Q: What does DFT-HSE06 give for orthorhombic AsPSnZn in I212121, No. 24?
A: The calculated band gap is 1.1 eV.

Q: What does DFT-r2SCAN give for orthorhombic Ir2Na2O7 in Imma, No. 74?
A: The elongation of the equilibrium shape is 1.03, the flatness of the equilibrium shape is 1.03, the mean surface energy of the equilibrium shape is 0.769 J/m² and the formation energy of a 5 nm particle is -0.995 eV per atom.

Task: estimate the r2SCAN+DMFT at 600 K with a fixed double counting, paramagnetic result for tetragonal BCo2 in I4/mcm, No. 140 (double counting: fixed, kelvin: 600).
Answer: paramagnet's gap by DMFT 0.0 eV
In experiments on BCo2 (I4/mcm), the band gap is 0 eV (a metal, no gap).

Task: estimate the DFT-r2SCAN result for a Cl_i center in orthorhombic Pt3Si2 in Cmcm, No. 63.
Answer: volume that one added Cl atom takes up 24.9 Å³ and change of the cell's net moment with one Cl atom added 0.00 μB

Q: What does DFT-r2SCAN give for orthorhombic Nb36OsSi23 in Pmm2, No. 25?
A: The density is 7.25 g/cm³, the energy above competing phases is 51 meV/atom, the cohesive energy is 6.46 eV/atom and the states at Fermi level is 0.56 per eV per atom.

Task: estimate the DFT-r2SCAN result for the (001) surface plane of monoclinic Mo17N36Ru in Cm, No. 8 (remark: may be polar).
Answer: surface energy 1.7 J/m²

Task: estimate the DFT-HSE06 result for monoclinic MnO3Si in C2/c, No. 15.
Answer: calculated least direct gap 4.21 eV, density 3.70 g/cm³ and energy above competing phases 6 meV/atom
In experiments on MnO3Si (rhodonite, P-1), the density is 3.752 g/cm³ (X-ray density).

Task: estimate the the study of adsorption in HSE06+D4 (starting from r2SCAN's structures) result for the (20-1) surface plane of α-Ga4GeO8.
Answer: adsorption energy of OH by HSE06+D4 1.60 eV

Q: What does DFT-r2SCAN give for tetragonal Mn2NiPtSb2 in I-42d, No. 122?
A: The magnetic moment is 1.4 μB per atom.

Q: What does DFT-HSE06 give for rhombohedral BiGeTe3 in R-3, No. 148?
A: The calculated band gap is 0.9 eV.

Task: estimate the the study of a defect (r2SCAN+rVV10, against HSE06's band edges) result for interstitial H in Cu2InGaTe2Se2 in C2.
Answer: defect's formation energy in mid-gap, under the growth that favours it 1.72 eV

Task: estimate the DFT-r2SCAN result for tetragonal Au4Cd2Sr in I4/mmm, No. 139.
Answer: magnetic moment 0.0 μB per atom

Q: What does G0W0@r2SCAN give for Rb2Sn3O7 in Pnma?
A: The calculated band gap by G0W0 is 4.16 eV.

Q: What does DFT-r2SCAN give for monoclinic In2Se2Te in Cc, No. 9?
A: The volume is 32 Å³ per atom.

Q: What does HSE06 (on a learned potential's structures, which DFT didn't relax again where its forces were small, with any size correction from that potential's own relaxations, and in HSE06's lattice) give for calcite-type BO3V?
A: The migration barrier for interstitial Cu along the easiest path, by HSE06 is 0.639 eV.

Task: estimate the BEEF-vdW, on RPBE's structures result for the (0001) surface plane of hexagonal AlCu5 in P-62m, No. 189.
Answer: adsorption energy of S by BEEF-vdW -1.23 eV

Task: estimate the r2SCAN+rVV10, against HSE06's band edges result for interstitial H in Sn3S4 in C2/m.
Answer: formation energy of interstitial H⁺ at the valence-band top 0.10 eV

Q: What does DFT-r2SCAN give for rhombohedral ordered Hg0.5Cd0.5Te in R3m, No. 160?
A: The volume is 35 Å³ per atom.

Task: estimate the DFT-PBEsol result for tetragonal BSb32Sn16Zn15 in P-4, No. 81.
Answer: magnetic moment 0.0 μB per atom

Task: estimate the r2SCAN+rVV10 result for triclinic ordered GaTe0.5S2.5 in P1, No. 1.
Answer: hole mass in the lightest direction 1.05 mₑ, hole mass in the heaviest direction 10.52 mₑ, distance from the holes' edge to the other spin's 0.00 eV and holes' distance to the next band at their edge 0.30 eV

Task: estimate the DFT-r2SCAN result for a Cu_i center in orthorhombic Al6Fe in Cmcm, No. 63.
Answer: binding energy of one added Cu atom -1.03 eV, volume that one added Cu atom takes up 12.7 Å³ and change of the cell's net moment with one Cu atom added 0.00 μB

Q: What does DFT-r2SCAN give for the (20-1) surface plane of monoclinic AuBPd4 in C2/m, No. 12?
A: The work function is 4.7 eV.

Task: estimate the DFT-HSE06 result for La7BiTa8O8N16 in Fmm2.
Answer: volume 13 Å³ per atom

Task: estimate the DFT-r2SCAN result for the (0001) surface plane of rhombohedral Al2O6Sr3 in R-3, No. 148.
Answer: surface energy 1.1 J/m²

Task: estimate the DFT-r2SCAN result for RuGa2 in Fddd.
Answer: density 9.51 g/cm³, energy above competing phases -66 meV/atom and cohesive energy 4.43 eV/atom

Task: estimate the r2SCAN0 result for trigonal CrLu8O24Y7 in P-3m1, No. 164.
Answer: largest atomic moment 2.62 μB and magnetisation 0.06 T

Q: What does HSEsol give for orthorhombic ordered GeTe0.25Se0.75 in Pmn21, No. 31?
A: The magnetic moment is 0.0 μB per atom.

Q: What does DFT-r2SCAN give for TiCo6Ge6 in P6/mmm?
A: The formation energy is -0.1 eV per atom.

Task: estimate the DFT-HSE06 result for monoclinic wolframite NbO4Sc.
Answer: calculated band gap 5.2 eV
Experiment gives it an optical gap of 4.8 eV (from a fit with excitons, not a Tauc plot, at room temperature, by diffuse reflectance, on a powder).

Task: estimate the r2SCANh result for monoclinic Ca8O16SnZn7 in Cm, No. 8.
Answer: calculated band gap with spin-orbit coupling 2.13 eV, density 4.85 g/cm³ and energy above competing phases 116 meV/atom

Task: estimate the DFT-HSE06 result for tetragonal LiNaO in P4/nmm, No. 129.
Answer: calculated band gap 5.1 eV

Task: estimate the r2SCAN+rVV10 result for MgMoN2 in P63/mmc.
Answer: density 6.42 g/cm³, energy above competing phases -239 meV/atom and cohesive energy 5.48 eV/atom